At the LDA level, rock-salt indium nitride (on the lattice of ScN) shows a ν_VRH of 0.297, a longitudinal sound speed in the polycrystalline material of 7.457 km/s, a shear sound speed (polycrystalline) of 4.004 km/s and a Debye temperature from elastic constants of 600.4 K. Experiment gives unstrained InN (wurtzite, P63mc) a Debye temperature of 660 K (calorimetric, calorimetry). At the GGA-PBEsol level, Ba2OsGaO6 (Fm-3m, no. 225) (remark: not the ground state) shows a ν_VRH of 0.281, a longitudinal sound speed in the polycrystalline material of 5.872 km/s, a shear sound speed (polycrystalline) of 3.239 km/s and a Debye temperature from elastic constants of 461.6 K. According to PBEsol+D3, cubic perovskite CsCdBr3 (Pm-3m) has a ν_VRH of 0.294, a longitudinal sound speed in the polycrystalline material of 3.355 km/s, a shear sound speed (polycrystalline) of 1.813 km/s and a Debye temperature from elastic constants of 188.9 K. According to GGA-PBE, normal spinel magnesium orthostannate has a ν_VRH of 0.294, a longitudinal sound speed in the polycrystalline material of 6.973 km/s, a shear sound speed (polycrystalline) of 3.768 km/s and a Debye temperature from elastic constants of 552.4 K. Measurements on it find a longitudinal speed of sound of 6.83 km/s (spinel, polycrystal) and a transverse speed of sound of 3.91 km/s (spinel, polycrystal). According to GGA-PBEsol, In3Te4 (Fd-3m) has a ν_VRH of 0.429. At the r2SCAN+rVV10 level, thallium chloride (Fm-3m, no. 225) shows a ν_VRH of 0.377, a longitudinal sound speed in the polycrystalline material of 2.333 km/s, a shear sound speed (polycrystalline) of 1.038 km/s and a Debye temperature from elastic constants of 109.5 K. Experimentally, TlCl (CsCl type, Pm-3m) has a longitudinal speed of sound of 2.271 km/s (298 K, Hill average from single-crystal constants, ultrasonic pulse) and a transverse speed of sound of 1.147 km/s (300 K, Hill average from single-crystal constants, ultrasonic pulse). Experimentally, TlCl (Pm-3m) has a Poisson's ratio of 0.33 and a Debye temperature of 125 K. At the PW91 level, Na3AuO (Pm-3m) shows a ν_VRH of 0.237, a longitudinal sound speed in the polycrystalline material of 3.524 km/s, a shear sound speed (polycrystalline) of 2.070 km/s and a Debye temperature from elastic constants of 253.1 K. According to PBE+D3(BJ), cubic diamond (carbon) has a ν_VRH of 0.073, a H_V (empirical estimate) of 79.78 GPa, a longitudinal sound speed in the polycrystalline material of 18.00 km/s, a shear sound speed (polycrystalline) of 12.21 km/s and a Debye temperature from elastic constants of 2229 K. In experiments on it, the Poisson's ratio is 0.07 (diamond, 298 K), the Knoop hardness is 7000 kgf/mm² (diamond, 298 K), the longitudinal speed of sound is 18.2 km/s (cubic), the transverse speed of sound is 12.8 km/s (diamond) and the Debye temperature is 2240 K (diamond, from elastic constants). At the r2SCAN+D3(BJ) level, rubidium chloride (Fm-3m, no. 225) (on the lattice of KCl) shows a ν_VRH of 0.382. In experiments on unstrained RbCl (rock salt, Fm-3m), the Poisson's ratio is 0.297 (295 K, Hill average from single-crystal stiffnesses, ultrasonic pulse). At the GGA-PBEsol level, CsCl-type AgLi (Pm-3m) shows a ν_VRH of 0.344. At the GGA-PBEsol level, HfO2 (Pa-3) shows a ν_VRH of 0.317, a longitudinal sound speed in the polycrystalline material of 6.228 km/s, a shear sound speed (polycrystalline) of 3.224 km/s and a Debye temperature from elastic constants of 479.9 K. Experimentally, HfO2 (P21/c) has a Debye temperature of 484 K (polycrystal, from elastic constants, from sonic-resonance elastic moduli). Experimentally, HfO2 (phase not stated) has a Poisson's ratio of 0.25 (bulk value). At the GGA-PBEsol level, zinc-blende GaN (F-43m) shows a ν_VRH of 0.264, a H_V (empirical estimate) of 15.96 GPa, a longitudinal sound speed in the polycrystalline material of 7.339 km/s, a shear sound speed (polycrystalline) of 4.159 km/s and a Debye temperature from elastic constants of 612.1 K. Experiment gives it a Knoop hardness of 1830 kgf/mm² (zincblende). Experiment gives GaN (P63mc) a longitudinal speed of sound of 7.8 km/s (from the single-crystal elastic constants) and a transverse speed of sound of 4.44 km/s (from the single-crystal elastic constants). Experiment gives GaN (wurtzite, P63mc) a Poisson's ratio of 0.23 and a Debye temperature of 600 K. At the GGA-PBEsol level, cubic titanium dioxide (Fm-3m, no. 225) shows a ν_VRH of 0.354. In experiments on TiO2 (rutile, P42/mnm), the Poisson's ratio is 0.27 (ceramic, fully dense). According to r²SCAN, cubic cesium cadmium chloride (Pm-3m, no. 221) has a ν_VRH of 0.293, a longitudinal sound speed in the polycrystalline material of 3.829 km/s, a shear sound speed (polycrystalline) of 2.072 km/s and a Debye temperature from elastic constants of 223.6 K. At the AM05 level, Cu3Au-type NaPb3 shows a ν_VRH of 0.345, a longitudinal sound speed in the polycrystalline material of 2.282 km/s, a shear sound speed (polycrystalline) of 1.110 km/s and a Debye temperature from elastic constants of 120.5 K. According to GGA-PBEsol, ZrOS (P213) has a ν_VRH of 0.332, a longitudinal sound speed in the polycrystalline material of 6.550 km/s, a shear sound speed (polycrystalline) of 3.288 km/s and a Debye temperature from elastic constants of 442.6 K. According to GGA-PBEsol, Heusler Ru2TiSn has a ν_VRH of 0.282, a longitudinal sound speed in the polycrystalline material of 6.149 km/s, a shear sound speed (polycrystalline) of 3.387 km/s and a Debye temperature from elastic constants of 455.1 K. At the GGA-PBEsol level, GeSnO3 (Pm-3m, no. 221) shows a ν_VRH of 0.302, a longitudinal sound speed in the polycrystalline material of 6.658 km/s, a shear sound speed (polycrystalline) of 3.544 km/s and a Debye temperature from elastic constants of 504.1 K. According to GGA-PBE, Al4AsP3 (P-43m) has a ν_VRH of 0.259, a H_V (empirical estimate) of 6.826 GPa, a longitudinal sound speed in the polycrystalline material of 7.223 km/s, a shear sound speed (polycrystalline) of 4.120 km/s and a Debye temperature from elastic constants of 490.3 K. At the LDA level, diamond-cubic germanium shows a ν_VRH of 0.215, a H_V (empirical estimate) of 7.631 GPa, a longitudinal sound speed in the polycrystalline material of 5.067 km/s, a shear sound speed (polycrystalline) of 3.053 km/s and a Debye temperature from elastic constants of 357.4 K. When Ge (Fd-3m) is measured, the Poisson's ratio is 0.28, the microindentation hardness is 800 kgf/mm² (single crystal), the longitudinal speed of sound is 5400 m/s (low frequency), the transverse speed of sound is 3.1 km/s (293 K) and the Debye temperature is 366 K (cubic, 300 K). According to MACE-MPA-0 (machine-learned potential), FeGa4 (Im-3m, no. 229) has a ν_VRH of 0.220, a longitudinal sound speed in the polycrystalline material of 5.159 km/s, a shear sound speed (polycrystalline) of 3.092 km/s and a Debye temperature from elastic constants of 398.4 K. According to GGA-PBEsol, rubidium cadmium fluoride (Pm-3m, no. 221) (on the lattice of RbMnF3) has a ν_VRH of 0.379, a longitudinal sound speed in the polycrystalline material of 5.332 km/s, a shear sound speed (polycrystalline) of 2.356 km/s and a Debye temperature from elastic constants of 321.8 K. When unstrained RbCdF3 (cubic perovskite, Pm-3m) is measured, the longitudinal speed of sound is 4.387 km/s (298 K, Hill average of single-crystal elastic constants, ultrasonic pulse). When unstrained RbCdF3 (perovskite (cubic), Pm-3m) is measured, the Poisson's ratio is 0.316 (298 K, Hill average from single-crystal constants, ultrasonic pulse), the transverse speed of sound is 2.274 km/s (298 K, Hill average from single-crystal constants, ultrasonic pulse) and the Debye temperature is 294.5 K (298 K, from elastic constants, from room-temperature elastic constants, Hill average). At the GGA-PBE level, C15 ScAl2 (Fd-3m) shows a ν_VRH of 0.190, a longitudinal sound speed in the polycrystalline material of 7.743 km/s, a shear sound speed (polycrystalline) of 4.792 km/s and a Debye temperature from elastic constants of 598.2 K. According to RPBE+D3, Li2LaAl (Fm-3m, no. 225) has a ν_VRH of 0.227, a longitudinal sound speed in the polycrystalline material of 4.487 km/s, a shear sound speed (polycrystalline) of 2.668 km/s and a Debye temperature from elastic constants of 314.8 K. At the r²SCAN level, B1 cadmium sulfide shows a ν_VRH of 0.298, a longitudinal sound speed in the polycrystalline material of 4.774 km/s, a shear sound speed (polycrystalline) of 2.561 km/s and a Debye temperature from elastic constants of 311.8 K. Measurements on CdS (hexagonal, P63mc) find a Poisson's ratio of 0.38 (293 K, polycrystal average from single-crystal data). Measurements on CdS (hexagonal, class 6mm, P63mc) find a transverse speed of sound of 1800 m/s (piezoelectrically stiffened shear mode v4D). Measurements on CdS (hexagonal, point group 6mm, P63mc) find a longitudinal speed of sound of 4500 m/s (single crystal, extensional mode). Measurements on CdS (wurtzite, P63mc) find a Debye temperature of 215 K (calorimetric, low-temperature limit). According to GGA-PBEsol, NiH (Fm-3m) has a ν_VRH of 0.343, a longitudinal sound speed in the polycrystalline material of 6.402 km/s, a shear sound speed (polycrystalline) of 3.129 km/s and a Debye temperature from elastic constants of 570.2 K. When it is measured, the Debye temperature is 366 K. At the r²SCAN level, B20 ruthenium monosilicide shows a ν_VRH of 0.282, a longitudinal sound speed in the polycrystalline material of 6.731 km/s, a shear sound speed (polycrystalline) of 3.709 km/s and a Debye temperature from elastic constants of 523.2 K. According to LDA, zinc-blende SiGe (F-43m) has a ν_VRH of 0.207, a H_V (empirical estimate) of 9.435 GPa, a longitudinal sound speed in the polycrystalline material of 6.453 km/s, a shear sound speed (polycrystalline) of 3.922 km/s and a Debye temperature from elastic constants of 470.7 K. According to GGA-PBE, lithium barium hydride (Pm-3m, no. 221) has a ν_VRH of 0.108, a longitudinal sound speed in the polycrystalline material of 4.961 km/s, a shear sound speed (polycrystalline) of 3.289 km/s and a Debye temperature from elastic constants of 454.5 K. At the PBE+D3(BJ) level, KAgSiF6 (F-43m, no. 216) shows a ν_VRH of 0.368, a longitudinal sound speed in the polycrystalline material of 4.469 km/s, a shear sound speed (polycrystalline) of 2.041 km/s and a Debye temperature from elastic constants of 271.8 K. According to GGA-PBE, cubic lead titanate (Pm-3m, no. 221) has a ν_VRH of 0.276, a longitudinal sound speed in the polycrystalline material of 6.042 km/s, a shear sound speed (polycrystalline) of 3.362 km/s and a Debye temperature from elastic constants of 480.3 K. In the lab, PbTiO3 (phase not stated) shows a Poisson's ratio of 0.2 (approximate, ceramic with PbTiO3 main phase). In the lab, PbTiO3 (P4mm) shows a Debye temperature of 337 K (polycrystal, calorimetric, specific heat). At the GGA-PBEsol level, tin nitride (I-43d, no. 220) shows a ν_VRH of 0.279 and a H_V (empirical estimate) of 5.964 GPa. In experiments on Sn3N4 (Fd-3m), the Vickers hardness is 11 GPa (load 1 N).